Calculated properties

- In2GaAlP4 (space group Pm), -1% uniaxial strain along [010]: GFN1-xTB (tight binding) (remark: without LO-TO splitting) top zone-centre optical mode 381 cm^-1
- RbAu2PS4 (space group No. 23): r2SCAN-L hole effective mass (harmonic mean over directions) 0.720 m_0
- KH2N (space group No. 11): r2SCAN+D4 atomic volume 12.9 Å^3/atom [lab value: volume 13.86 Å³/atom (diffraction)]
- ScV2B6 (space group P6/mmm): r2SCAN-L atomic volume 8.4 Å^3/atom